compound  symmetry  system  measured  functional  remark  result
Cd4S3Se  I4/mmm  +1% uniaxial strain along [100]  -  HSE06 hybrid DFT  -  volume 21.1 Å³/atom
V2Pt  Fmmm  on the lattice of V2Ni  -  HSE06 hybrid DFT  -  lowest optical phonon at the zone centre (negative if imaginary) 106.6 cm⁻¹
Pd5Sn  C2  -  -  DFT (PBEsol)  doubtful: it relaxed to a cell whose proportions differ from the given one's by over 8%  formation energy -0.36 eV/atom
Al5As2P3  R3m  +0.75% biaxial strain in the (0001) plane  -  r2SCAN meta-GGA  -  energy relative to the unstrained cell 1.413 meV/atom; mean in-plane stress, positive in tension 1.391 GPa
KRbNa2S2  P4mm  -  -  SOGGA11  -  bulk modulus 15 GPa
AuGaTe2  I-42d  on the lattice of AuAlTe2  -  MS1  -  theoretical band gap 0.00 eV
Mg2Ni3As  R-3m  -  -  r2SCAN meta-GGA  -  phonon-limited resistivity at 300 K 14.2 μΩ cm
Ag2CdSiSeTe3  Cm  -  -  DFT (PBEsol)  -  theoretical smallest direct gap 0.265 eV
Zr2S3Se  P-3m1  -  -  rVV10  -  bulk modulus 38 GPa
Co2PdPt5  I4/mmm  +2.4% uniaxial strain along [001], other dimensions held  -  r2SCAN meta-GGA  without LO-TO splitting  highest zone-center phonon frequency 222 cm-1
SrAgSn3  I4mm  -  -  r2SCAN meta-GGA  -  density of states within about 0.2 eV of the Fermi level 0.264 states/eV per atom; Drude plasma energy (mean over directions) 4.892 eV; Drude plasma energy (in the basal plane) 5.816 eV; Drude plasma energy (along c) 2.034 eV; resistivity times mean free path, ρλ (mean over directions) 22.32 10⁻¹⁶ Ω m²; resistivity times mean free path, ρλ (in the basal plane) 16.23 10⁻¹⁶ Ω m²
Zr3MnO  Pm-3m  -  -  PBEsol+U  doubtful  shear modulus (Hill average) 48.47 GPa; Young's modulus (Hill average) 129.8 GPa; elastic constant C11 205.1 GPa; elastic constant C12 98.75 GPa; elastic constant C44 45.58 GPa; Poisson's ratio (Hill average) 0.339
MgPb5SSe5  P2/m  -  -  PET-OMat-S (machine-learned potential)  without LO-TO splitting  highest zone-center phonon frequency 198 cm-1
CrCuTe4  P2/m  -  -  r2SCAN meta-GGA  -  formation energy -0.21 eV/atom
Cd7S4Se3  R3m  -  -  DFT-LDA  -  volume 25.7 Å³/atom
tetragonal Fe2B  I4/mcm  at 16 GPa  Fe2B (I4/mcm) at ambient pressure: volume = 9.24 Å³/atom (diffraction)  r2SCAN meta-GGA  -  volume 8.6 Å³/atom
Se3S  P1  -  -  AFQMC  -  cohesive energy 2.647 eV/atom
In2Ga3N5  I-4m2  -  -  SevenNet-l3i5 (machine-learned potential)  -  shear modulus (Hill average) 68.95 GPa; Young's modulus (Hill average) 179.9 GPa; elastic constant C11 273.2 GPa; elastic constant C12 60.67 GPa; elastic constant C13 126.3 GPa; elastic constant C33 206.9 GPa
MgCN2  R-3m  -  -  DFT-LDA  -  theoretical smallest direct gap 1.049 eV
AgCu5  P-62m  -  -  DFT (PBEsol)  -  bulk modulus 155 GPa
Ti3NbPd2  P4/mmm  -  -  PET-OMat-S (machine-learned potential)  -  volume 16.4 Å³/atom
B2PSb  R3m  -  -  DFT-LDA  -  lowest optical phonon at the zone centre (negative if imaginary) 86.84 cm⁻¹
Ag2ZnSnS4  I-42m  -  -  HSE06 hybrid DFT  -  formation energy -0.49 eV/atom
Mg2SnTe2Se2  P2  at 6 GPa  -  PET-OMat-S (machine-learned potential)  without LO-TO splitting  highest zone-center phonon frequency 337 cm-1